How well do first-principles methods describe α-BeH2 (Ibam)?

Volume
- calculated, LDA: 6.98 Å³/atom
- calculated, vdW-DF2: 8.64 Å³/atom
- calculated, B3LYP: 8.48 Å³/atom
- calculated, HSEsol: 7.4 Å³/atom
- calculated, BEEF-vdW: 8.51 Å³/atom
- calculated, PBEsol: 7.32 Å³/atom
- calculated, r2SCAN+D3: 7.51 Å³/atom
- calculated, r2SCAN0: 7.76 Å³/atom
- calculated, PBE0: 7.77 Å³/atom
- calculated, r²SCAN: 7.79 Å³/atom
- calculated, HSE06: 7.78 Å³/atom
- calculated, PBE: 7.89 Å³/atom
- calculated, PET-OMATPES (a learned potential that was trained on r2SCAN), at its own relaxed structure and not DFT's: 7.89 Å³/atom
- calculated, revTPSS: 7.79 Å³/atom
- lab: 8.09 Å³/atom (diffraction)